Computed values

vdW-DF-cx gives intermetallic Sr2Hg4CdIn (R-3m) a volume per atom of 25 Å3/atom.
When unstrained ZrO2 (P42/nmc) is measured, the volume is 11.16 Å³/atom (diffraction). PET-MAD-S 1.6 (machine-learned potential) predicts that ZrO2 (P42/nmc) (-0.5% uniaxial strain along [001]) has a volume per atom of 11 Å3/atom.
PBE0@PBE predicts that a 2D sheet of BiSbSe2Te (strained -1% along both in-plane axes) has a theoretical bandgap energy of 2.0 eV.
rev-vdW-DF2 gives Sn3Pb3C4Ge2 (P3m1) (at a pressure of 1.5 GPa) a relative volume variation of -2.123 %.
GGA-PBE gives the tin arsenide Sn3As4 (I-43d) a volume per atom of 29 Å3/atom.
PBEsol+D3 predicts that Li6S2HI (C2) (ε_biax = -1.5% in the (001) plane) has an electron band mass of 0.43 mₑ.
r2SCAN meta-GGA predicts that sodium tetrafluoroferrate (P21/c) has a net magnetization of 0.0 μB per atom.
MACE-MPA-0 (machine-learned potential) gives the strontium zirconium titanium oxide Sr2ZrTiO6 (Amm2) a lowest zone-centre optic mode frequency (negative when imaginary) of -234.6 cm-1.
PET-MAD-S 1.6 (machine-learned potential) gives SbB2P3 (P3m1) a heat of formation of -0.1 eV per atom.
GGA-PBEsol gives 2H-tungsten diselenide ([1-100], [0001] shear strain component = +1.5%) (remark: doubtful) an electron band mass of 0.44 mₑ.
MACE-MPA-0 (machine-learned potential) predicts that ordered HfSi0.5Ge0.5 (Pmmm) (remark: without LO-TO splitting) has a highest-frequency Γ mode without LO–TO splitting of 293 cm-1.
GGA-PBE predicts that intermetallic Rh2Co4Ni (Imm2) (ε_biax = -2.4% in the (100) plane) has a density of states within about 0.2 eV of the Fermi energy of 1.314 states/eV per atom, a spin polarization near EF of -32.81 %, a maximum spin magnetic moment on a single atom of 1.782 Bohr magnetons, a strain energy Es of 18.29 meV/atom and a half-trace of the in-plane stress tensor (compression negative) of -10.50 GPa.